According to DFT-PBE, BaSrIrO4 (space group I4mm) (remark: doubtful: it includes the strain energy of another functional's geometry) has a heat of formation of -1.9 eV/atom.
At the DFT-PBEsol level, ordered Ga0.25Al0.75Sb0.5As0.5 (space group Pm) (uniaxially strained by +2% along [010], zero transverse strain) shows a total energy per atom referenced to zero strain of 3.287 meV atom⁻¹ and an axial stress under uniaxial loading (tensile positive) of 2.049 GPa.
In the lab, TlCl (CsCl structure, Pm-3m) shows a band gap of 3.25 eV (4.2 K, indirect, X6+ to R6-). According to GLLB-SC, TlCl (space group Fm-3m) has a computed band gap E_g of 4.7 eV.
Experimentally, Cr2O3 (R-3c) at ambient pressure has a = 4.96, c = 13.584 Å. Experimentally, Cr2O3 (eskolaite, R-3c) at ambient pressure has a density of 5.21 g/cm³ (298 K). According to DFT-PBE, corundum-type Cr2O3 (pressurized to 10 GPa) has a unit-cell parameter a of 4.860 Å, a c-axis lattice parameter of 13.68 Å, a volumetric mass density of 5.411 g/cm³, a mean distance to the closest neighbouring atom of 1.937 Å, a minimum distance from O to its nearest neighbors of 1.937 Å and a distance from O to its farthest first-shell neighbor of 2.004 Å.
According to rev-vdW-DF2, B5GaN3P3 (space group P3m1) (pressurized to 4.5 GPa) has an average volume per atom of 10 Å3/atom.
According to DFT (LDA), ordered GaP0.25As0.25Sb0.5 (space group R3m) has a heat of formation of -0.2 eV/atom.
According to SevenNet-0 (machine-learned potential), AgF3Rb (space group Pm-3m) (relaxed from Cmmm) has a bulk elastic modulus of 42 GPa.
According to DFT-PBE, AsILaNa (space group P4/mmm) (remark: doubtful: the gap is so narrow that the bands may be inverted) has a directional harmonic mean hole mass ⟨1/m_h*⟩⁻¹ of 0.185 m_0.
At the DFT (LDA) level, AlGaNP (space group P3m1) shows an average volume per atom of 15 Å3/atom.
At the DFT-r2SCAN level, O11Ti2Tl2V2 (space group C2/m) shows a net magnetization of 0.1 μ_B/atom.
At the BLYP level, CoNi4Si10 (space group R-3m) (+1.2% biaxial strain parallel to (0001)) shows an average DOS within approximately ±0.4 eV of the Fermi level of 0.227 states/eV per atom.
Experiment gives ZnS (P63mc) a volume of 19.81 Å³/atom (diffraction). According to RPBE+U, wurtzite ZnS (space group P63mc) has an average volume per atom of 20 Å3/atom.